DFT results

r2SCAN meta-GGA gives orthorhombic PtNiV2O6 (space group Pbam, no. 55) a magnetic moment of 0.4 μ_B/atom. DFT (PBEsol) gives rhombohedral Ga7N2P5 (space group R3m, no. 160) ((0001) plane strained biaxially by +1%) an a-axis lattice constant of 3.708 Å, a c lattice constant of 62.66 Å, a calculated density of 4.479 g cm⁻³, a mean NN distance of 2.193 Å, a shortest Ga nearest-neighbour distance of 1.931 Å and a maximum first-shell Ga–neighbour separation r_max of 2.348 Å. DFT (PBEsol) predicts that carobbiite (potassium fluoride) has a cell volume per atom of 19 Å³/atom. Experiment gives KF (Fm-3m) a volume of 19.11 Å³/atom (diffraction). PET-OMat-S (machine-learned potential) gives Ruddlesden-Popper Sr2ZrO4 (space group I4/mmm, no. 139) a cell volume per atom of 16 Å³/atom. DFT (PBE) predicts that trigonal PbHgZnTe3 (space group P3m1, no. 156) has a harmonic mean of the directional hole effective masses of 0.246 m_e. DFT (PBE) gives trigonal ordered Hg0.5Zn0.5S (space group P3m1, no. 156) (remark: doubtful: it includes the strain energy of another functional's geometry) a ΔEf of -0.4 eV atom⁻¹. PBE0 predicts that monoclinic Sc2YLuO6 (space group Pm, no. 6) has a computed minimum direct energy gap of 5.714 eV. DFT (PBE) predicts that HfMoGe2 (space group Pmmn) (on the lattice of HfTiGe2) has a mean NN distance of 2.671 Å and a mean bond length between the Mo site and its 12 nearest neighbours of 2.958 Å. DFT-LDA gives orthorhombic TiNiAl (space group Amm2, no. 38) a ΔEf of -0.5 eV atom⁻¹. r2SCAN meta-GGA gives tetragonal YScN2 (space group P4/mmm, no. 123) ([110] axis strained uniaxially by +2%) (remark: without LO-TO splitting) an ω_max(Γ) of 538 1/cm. SevenNet-0 (machine-learned potential) gives trigonal EuSnNSb (space group P3m1, no. 156) (remark: doubtful: it relaxed to a cell whose proportions differ from the given one's by over 8%) a ΔEf of -0.1 eV atom⁻¹. PET-OMat-S+D3(BJ) (machine-learned potential) predicts that Ga2PAs (space group P3m1) has a cell volume per atom of 22 Å³/atom. PBE+U predicts that cubic Sr4V6WO16 (space group I-43m, no. 217) has a magnetic moment of 0.4 μ_B/atom. PBE+U predicts that Ni2Ti4O9F2 (space group C2/m) has a magnetic moment of 0.2 μ_B/atom. DFT (PBEsol) gives trigonal ordered Ga0.5Al0.5N (space group P3m1, no. 156) ((0001) plane strained biaxially by -1.5%) a frequency of the lowest Γ-point optical mode (negative values denote imaginary frequencies) of 177.3 1/cm. SevenNet-0+D3(BJ) (machine-learned potential) gives InGaO2 (space group R3m) a cell volume per atom of 14 Å³/atom. r2SCAN meta-GGA gives Mn2V2CrO8 (space group Cmce) a magnetic moment of 0.5 μ_B/atom. PBE+U predicts that tetragonal Sr4Ti2CrO10 (space group I4/mmm, no. 139) has a magnetic moment of 0.1 μ_B/atom. PBE+D3(BJ) gives rhombohedral SbI3 (space group R-3) an a-axis lattice constant of 7.393 Å, a c lattice constant of 20.48 Å, a calculated density of 5.163 g cm⁻³, a mean NN distance of 3.018 Å, a shortest I nearest-neighbour distance of 3.018 Å and a maximum first-shell I–neighbour separation r_max of 3.051 Å. In experiments on it, a = 7.485, c = 20.93 Å (trigonal (red), AsI3 type, 298 K, X-ray powder diffraction) and the density is 4.921 g/cm³ (trigonal). r2SCAN meta-GGA predicts that orthorhombic NbVN2 (space group Pmm2, no. 25) has a frequency of the lowest Γ-point optical mode (negative values denote imaginary frequencies) of 262.0 1/cm. DFT-LDA gives hexagonal gallium(III) nitride (GaN) (space group P-6m2, no. 187) an electronic DOS in a window of about ±0.2 eV centered on the Fermi energy of 0.297 states/eV per atom and an average vF of 5.016 10⁵ m/s. PBE+D3(BJ) predicts that ReSSe (space group P63mc) (at 3 GPa) has a cell volume per atom of 17 Å³/atom. DFT (PBEsol) gives tetragonal Hf2Rh (space group I4/mcm, no. 140) ((100) plane strained biaxially by +1%) a cell volume per atom of 19 Å³/atom. EAM (force field) gives orthorhombic Fe2CoPt3Ni2 (space group Pmm2, no. 25) (remark: without LO-TO splitting) an ω_max(Γ) of 263 1/cm. PBEsol+D3(BJ) gives wurtzite AlN (space group P63mc) a computed minimum direct energy gap of 4.189 eV. Experiment gives it a band gap of 6.2 eV (wurtzite, 298 K). PET-MAD-S 1.6 (machine-learned potential) predicts that SnGe3Si12 (space group R3m) (+1.5% biaxial strain in the (0001) plane) has a ΔE vs. the undeformed cell of 5.252 meV atom⁻¹ and an average in-plane stress (tensile positive) of 2.563 GPa. HSE06 hybrid DFT predicts that trigonal ordered In0.25Sc0.25Al0.5N (space group P3m1, no. 156) ((10-10) plane strained biaxially by -1%) has a computed bandgap energy of 2.7 eV. DFT-LDA predicts that TlGaBi2 (space group P4/mmm) (at 3 GPa) (remark: doubtful) has an electronic DOS in a window of about ±0.2 eV centered on the Fermi energy of 0.437 states/eV per atom. SCAN gives Hf5ZrN6 (space group P2/m) (remark: doubtful: it includes the strain energy of another functional's geometry) a ΔEf of -2.0 eV atom⁻¹. PET-OMat-S (machine-learned potential) gives hexagonal Ta2NbP3 (space group P-62m, no. 189) a C44 of 68.81 GPa, a Poisson's ratio (Voigt–Reuss–Hill average) of 0.389, a longitudinal sound velocity vl (polycrystalline) of 4.957 km s⁻¹, a shear sound speed (polycrystalline) of 2.115 km s⁻¹ and a Debye temperature ΘD from the average sound velocity of 271.6 K. DFT (PBE) predicts that orthorhombic cadmium(II) fluoride (CdF2) (space group Pbcn, no. 60) (remark: doubtful) has a harmonic mean of the directional hole effective masses of 2.834 m_e. DFT (PBEsol) gives orthorhombic WMo2 (space group Fmmm, no. 69) an electronic DOS in a window of about ±0.2 eV centered on the Fermi energy of 0.569 states/eV per atom and an average vF of 7.372 10⁵ m/s.